Simulation summary

[PBE] PbCu2La2 (space group P4/mbm, tetragonal): density ρ = 8.09 g/cm³, ΔE vs. competing phases = 37 meV per atom, atomization energy per atom = 4.05 eV per atom, D(EF) = 0.68 per eV per atom
[PBE] Cs2NaLuCl6 (space group P-3m1): E_form = -2.1 eV per atom [experiment: Cs2NaLuCl6 (ideal cryolite (elpasolite), cubic, Fm-3m): formation enthalpy = -2390 kJ/mol (single crystal, 298 K, solution calorimetry with thermochemical cycle)]